Crystal, Space group, Case, Theory, Remark, V/N [Å3/atom], measured
V2CuAl, P4/mmm, -, HSE06 hybrid DFT, -, 13, -
LiSrZnF6, P312, +1.5% biaxial strain in the (0001) plane, WC, -, 14, -
Ag3Cd, Pm-3m, -, OFR2, -, 17, -
Ag3As11, Cm, -, GGA-PBEsol, -, 24, -
LiZnPO4, I-4, +1% uniaxial strain along [100], optB88-vdW+U, -, 12, unstrained LiZnPO4 (Cc): volume 12.02 Å³/atom (diffraction)
Sc2AlN3, Immm, +1.2% uniaxial strain along [010], HSE06 hybrid DFT, -, 10, -
WNbGe2, P-6m2, -, DFT-LDA, -, 16, -
SrNa2SiS3Se, Cm, -, HSE06 hybrid DFT, -, 23, -
CaVO2, R-3m, -, CHGNet 0.3.0 (machine-learned potential), not the ground state, 12, -
MgPt2Ni, Cmmm, -, MACE-MPA-0 (machine-learned potential), -, 14, -
TiIrRuSn, I-4m2, -, GGA-PBEsol, -, 15, -
In2GaAlAs4, Cm, -, GGA-PBEsol, -, 25, -
LiCaZn4Ga2Al2, C222, -, GGA-PBEsol, -, 18, -
PtAu2In, P4/mmm, -, mBEEF, -, 17, -
Ti2ZnSb3, P-4m2, -, PET-OMAD-S (machine-learned potential), -, 20, -
TiV, Pm-3m, -, GGA-PBEsol, not the ground state; doubtful, 15, -
In2GaAlN4, P3m1, -, r2SCAN meta-GGA, -, 13, -
IrIn6, P4/mmm, at 3 GPa, GGA-PBEsol, -, 23, -
Rb3AuI2, Immm, -, HSE06 hybrid DFT, -, 50, -
HfPt2Cu, P4/mmm, -, GAM, -, 16, -
AuInAg2, P4/mmm, -, N12, -, 19, -
MnCo2Bi, Immm, -, r2SCAN meta-GGA, -, 14, -
BeZn7S5Se3, P3m1, -, r2SCAN meta-GGA, -, 20, -
CsAcSeTe, R3m, -, PET-OMat-S (machine-learned potential), -, 43, -